Computed values

Q: What does DD-RSH-CAM with spin-orbit coupling give for MgGa2S4 (Imma)?
A: The theoretical band-gap energy is 1.9 eV.

Task: estimate the GW (G₀W₀@r²SCAN) result for trigonal CaMg2As2 (P-3m1) (start: r²SCAN).
Answer: theoretical band-gap energy 2.4 eV

Q: What does HSE give for FeVTe2 (P-3m1)?
A: The theoretical band-gap energy is 0.9 eV.

Task: estimate the HSE result for Sr3Bi2Se6 (R-3m).
Answer: theoretical band-gap energy 1.4 eV

Task: estimate the HSE result for orthorhombic K2NaAlP2 (Ibam).
Answer: theoretical band-gap energy 2.5 eV

Task: estimate the HSE result for tetragonal lithium aluminum selenide (I-42d).
Answer: theoretical band-gap energy 4.0 eV
Measurements on LiAlSe2 (Pna21) find a band gap of 3.6 eV (powder, optical band gap).

Q: What does HSE give for monoclinic CaY2Se4 (P2/m)?
A: The theoretical band-gap energy is 2.0 eV.

Q: What does HSE give for monoclinic LuZnFeO4 (P2/m)?
A: The theoretical band-gap energy is 3.7 eV.